Within r2SCAN, intermetallic ScCd2 (P6/mmm) is found to have a volume of 21.5 Å³/atom.
intermetallic La2CoSn4 (Amm2) was studied in r2SCAN, where its volume equals 26.6 Å³/atom.
Within r2SCAN, LaAu2AlGe (P4/nmm) is found to have a volume of 20.8 Å³/atom.
Within r2SCAN, Re2C (rhenium carbide) (P63/mmc) is found to have a volume of 11.5 Å³/atom.
SrSm2Se4 (I-42d) was studied in r2SCAN+rVV10, where its volume equals 25.5 Å³/atom.
intermetallic Ta4BeAl (P4/mcc) was studied in r2SCAN, where its volume equals 15.9 Å³/atom.
Within r2SCAN, L10 CoPt (P4/mmm) is found to have a volume of 13.4 Å³/atom. Experiment gives it a volume of 13.34 Å³/atom (diffraction).
columbite Nb2MgO6 was studied in r2SCAN, where its volume equals 11.3 Å³/atom. As measured, Nb2MgO6 (Pbcn) has a volume of 11.31 Å³/atom (diffraction).